Computed values

Task: estimate the GGA-PBE result for ScVB4 (space group Pmmm).
Answer: formation energy -0.81 eV/atom

Q: What does HSE give for YCu3S3 (space group R-3)?
A: The calculated smallest direct gap is 2.608 eV.
Measurements on YCu3S3 (trigonal, P-3) find a band gap of 1.78 eV (conductivity).

Q: What does LAK give for tetragonal zinc phosphide (+1.6% biaxial strain in the (001) plane)?
A: The calculated band gap is 0.83 eV.
As measured, unstrained Zn3P2 (P42/nmc) has a band gap of 1.51 eV (300 K).

Task: estimate the GGA-PBE result for SnBi (space group I4̄m2, #119) (+3.6% biaxial strain in the (100) plane) (remark: doubtful).
Answer: energy relative to the unstrained cell 5.346 meV/atom

Q: What does r²SCAN+D3(BJ) give for Al3As2Sb (space group I-4m2) (+1.5% uniaxial strain along [001])?
A: The calculated smallest direct gap is 1.606 eV.

Task: estimate the GGA-PBE result for InGaAl₂P₃As (space group Amm2, #38) (Amm2 order with 50% unlike pairs).
Answer: energy relative to the Pmm2 order 12.70 meV/atom

Task: estimate the PBE0@PBE result for YLiOSe (space group P3m1, #156) (on the lattice of YLiOTe).
Answer: calculated smallest direct gap 2.739 eV

Q: What does GGA-PBEsol give for TiNbCuAl₅ (space group P4/mmm, #123)?
A: The density of states within about 0.2 eV of the Fermi level is 0.731 states/eV per atom.